First-principles data

CdHg2SeTe2 [I-4m2] was studied in LDA, where its volume equals 31.8 Å³/atom.
La2Zn2PSbO2 [P4mm] (-1.5% uniaxial strain along [100]) was studied in GAM, where its volume equals 20.5 Å³/atom.
Pd3PtAg2S6 [P-3m1] (at 16 GPa) was studied in HSE06, where its volume equals 15.9 Å³/atom.
Within r2SCAN, chalcopyrite InAgTe2 is found to have a volume of 34.1 Å³/atom. As measured, it has a volume of 33.02 Å³/atom (diffraction).
Tl2SCl6 [Fm-3m] was studied in LDA, where its volume equals 23.0 Å³/atom.
Within PBEsol, VSe [P-6m2] is found to have a volume of 15.0 Å³/atom. In experiments on VSe (P63/mmc), the volume is 16.59 Å³/atom (diffraction).
AlIn3As4 [R3m] ([11-20] axis strained uniaxially by +2.4%) was studied in PBEsol, where its volume equals 27.1 Å³/atom.
Mo2Si [P-62m] was studied in OFR2, where its volume equals 14.4 Å³/atom.
Within PET-MAD-S 1.6+D3(BJ) (machine-learned potential), CdMgTe2 [Cm] is found to have a volume of 33.7 Å³/atom.
WHfSSe3 [P3m1] was studied in rev-vdW-DF2, where its volume equals 22.0 Å³/atom.
Within MEAM (force field), Ni2Fe3 [Immm] is found to have a volume of 11.6 Å³/atom.
Ta2Al [P63/mmc] was studied in PBEsol, where its volume equals 16.7 Å³/atom.
Within HISS, Hg3CdSTe3 [Amm2] (+0.8% biaxial strain parallel to (001)) is found to have a volume of 32.3 Å³/atom.
Within AM05, GaNiMg4 [I422] is found to have a volume of 18.1 Å³/atom.
Within WC, zinc blende GaAs ([001] axis strained uniaxially by +4.5%) is found to have a volume of 23.4 Å³/atom. When unstrained GaAs (F-43m) is measured, the volume is 22.59 Å³/atom (diffraction).
Within PET-MAD-S 1.6 (machine-learned potential), Ru6TaW [P-6m2] is found to have a volume of 14.2 Å³/atom.
Within r2SCAN, Na3Rb2CsSb2 [R-3m] is found to have a volume of 43.7 Å³/atom.
Br3F [Cmc21] (P = 2 GPa) was studied in SCAN+rVV10, where its volume equals 23.9 Å³/atom.
Within PBEsol, Al3PAs2 [I-4m2] (+0.8% biaxial strain parallel to (110)) is found to have a volume of 22.2 Å³/atom.
Within PBEsol, Sn3CdPb2S6 [C2/m] is found to have a volume of 24.0 Å³/atom.
ZrRuNiGa [F-43m] was studied in HSE06, where its volume equals 14.7 Å³/atom.
Al2GaAs3 [I-4m2] (-2.4% biaxial strain parallel to (110)) was studied in PET-OMAD-S (machine-learned potential), where its volume equals 22.3 Å³/atom.
ScGaN2 [P-3m1] was studied in PBEsol, where its volume equals 10.3 Å³/atom.
Zr3AuZn2 [P4/mmm] was studied in LDA, where its volume equals 17.7 Å³/atom.
AlAgO2 [P63/mmc] (+0.75% biaxial strain parallel to (11-20)) was studied in r2SCAN, where its volume equals 11.1 Å³/atom. Experiment gives unstrained AlAgO2 (P63/mmc) a volume of 11.09 Å³/atom (diffraction).
Within mBEEF, RuTaO4 [Cmmm] is found to have a volume of 11.3 Å³/atom.
TlPbRbBr6 [P312] (+1.5% biaxial strain parallel to (11-20)) was studied in r2SCAN, where its volume equals 41.0 Å³/atom.
Within LAK, ScAl3N4 [Amm2] (at 2 GPa) is found to have a volume of 11.5 Å³/atom.
A15 Nb3Sn [Pm-3n] was studied in r2SCAN, where its volume equals 18.7 Å³/atom. When it is measured, the volume is 18.49 Å³/atom (diffraction).
MgHgSe2 [Pmc21] was studied in PBEsol, where its volume equals 27.4 Å³/atom.
Within PET-OMat-S (machine-learned potential), Ga2AlLa3Sr3Si3 [C2] is found to have a volume of 28.3 Å³/atom.
Within HSE06, Al2VTi5C4 [P3m1] is found to have a volume of 12.2 Å³/atom.